ordered Sn<sub>0.5</sub>Ge<sub>0.5</sub> (Cm) | r2SCAN | calculated electronic band gap 0.00 eV
MgBeSi<sub>2</sub>As<sub>4</sub> (I-4) | LDA | orientationally averaged effective hole mass (harmonic average) 0.252 mₑ
TiV<sub>2</sub>C<sub>2</sub> (R-3m) | HSE06 (remark: without LO-TO splitting) | highest-frequency Γ mode without LO–TO splitting 700 cm^-1
Sc<sub>2</sub>Se<sub>2</sub>Te (R3m) | r2SCAN+rVV10 | effective mass of electrons 0.51 mₑ
VTa<sub>2</sub>W<sub>3</sub> (P4/mmm) | OFR2 | DOS near E<sub>F</sub> (about ±0.2 eV) 0.815 states/eV per atom
ordered IrAsTe<sub>0.25</sub>Se<sub>0.75</sub> (R3) | evGW0@r2SCAN | calculated electronic band gap 1.56 eV
CsAgS (P6<sub>3</sub>/mmc) | PET-OMAD-S (machine-learned potential) (remark: without LO-TO splitting) | highest-frequency Γ mode without LO–TO splitting 206 cm^-1
AuCu<sub>2</sub>Zn (I4/mmm) | rev-vdW-DF2 | DOS near E<sub>F</sub> (about ±0.2 eV) 0.288 states/eV per atom | average band velocity magnitude at E<sub>F</sub> 11.60 10⁵ m/s
ScN (P4<sub>2</sub>/mnm) | HISS | cell volume per atom 14.7 Å^3/atom [observed: ScN (Fm-3m): volume 11.39 Å³/atom (diffraction)]
BaZnCdO<sub>3</sub> (Imm2) | r2SCAN | average high-frequency dielectric constant 4.602 | n<sub>avg</sub> (long-wavelength limit, mean over directions) 2.145
BeHgCdS<sub>3</sub> (Imm2) | HSE06 | formation energy -0.65 eV/atom
ScMn2Si2 (I4/mmm), on the lattice of DyMn2Si2 | PBEsol+DMFT | largest screened d-shell local moment in the paramagnetic phase 1.909 μ_B | maximum short-time (τ = 0) d-shell moment 2.589 μ_B
Hf<sub>2</sub>Zr<sub>2</sub>P (P-3m1) | PBEsol | calculated electronic band gap 0.00 eV
InGa6P4Sb3 (Cm) | HSE06 | formation energy -0.32 eV/atom
TaMoRu3Rh3 (P-6m2, hexagonal) | r2SCAN | crystallographic density D<sub>x</sub> 12.99 g/cm3 | avg. NN distance r<sub>NN</sub> 2.694 Å | a-axis length 5.478 Å | unit cell dimension c 4.373 Å | ⟨d<sub>NN</sub>⟩ (Rh site, 12-fold coordination) 2.718 Å
Nb<sub>2</sub>WMo<sub>2</sub> (I4/mmm) | HSE03 | DOS near E<sub>F</sub> (about ±0.2 eV) 0.525 states/eV per atom
antiperovskite Ti<sub>3</sub>InN, +1.5% strain applied along the [001] axis | LDA | energy difference ΔE with respect to the unstrained lattice 0.137 meV atom⁻¹ | uniaxial stress σ (positive in tension) 0.205 GPa
CoPtH6 (R-3) | PBEsol | formation energy 0.11 eV/atom
In4SbPBi2 (I-4) | r2SCAN | formation energy -0.17 eV/atom
TeS<sub>3</sub> (R-3c) | PET-OMat-S (machine-learned potential) | cell volume per atom 21.9 Å^3/atom
V<sub>2</sub>TiO<sub>5</sub> (Cmcm), in the Al<sub>2</sub>TiO<sub>5</sub> lattice | HSE06 | largest single-site spin moment (m<sub>max</sub>) 1.532 μ_B
Hf<sub>2</sub>Cr<sub>3</sub>Mn (R-3m), +1.2% strain applied along the [11-20] axis | PBEsol | calculated electronic band gap 0.00 eV
Al6N2P3As (P3m1) | HSE06 | calculated electronic band gap 0.17 eV
TiNb<sub>3</sub> (P4/mmm) | PBEsol (remark: without LO-TO splitting) | highest-frequency Γ mode without LO–TO splitting 227 cm^-1
Co7Ge (Fm-3m) | r2SCAN | magnetization M 1.49 μB/atom
emplectite CuBiS<sub>2</sub>, under 1.5 GPa | PET-MAD-S 1.6 (machine-learned potential) | cell volume per atom 21.4 Å^3/atom [observed: CuBiS2 (Pnma) at ambient pressure: volume 21.85 Å³/atom (diffraction)]
ordered Hf<sub>0.25</sub>Zr<sub>0.25</sub>Ti<sub>0.5</sub>N (Cmmm) | rSCAN (remark: doubtful: it includes the strain energy of another functional's geometry) | formation energy -1.95 eV/atom
ZrGa<sub>2</sub> (P6/mmm), +3% shear, axes [0001] and [11-20] | SOGGA (remark: doubtful) | average band velocity magnitude at E<sub>F</sub> 4.905 10⁵ m/s
Sc2ZrZnCu2Al3 (Amm2) | LDA | DOS near E<sub>F</sub> (about ±0.2 eV) 0.602 states/eV per atom
CuIrSiS4 (Imma) | HSE06 | calculated electronic band gap 2.05 eV
SnGe2SiO8 (P-4) | HSE06 | calculated min. direct gap 5.254 eV
Heusler HfNi<sub>2</sub>Al (Fm-3m) | vdW-DF3-opt1 | cell volume per atom 13.8 Å^3/atom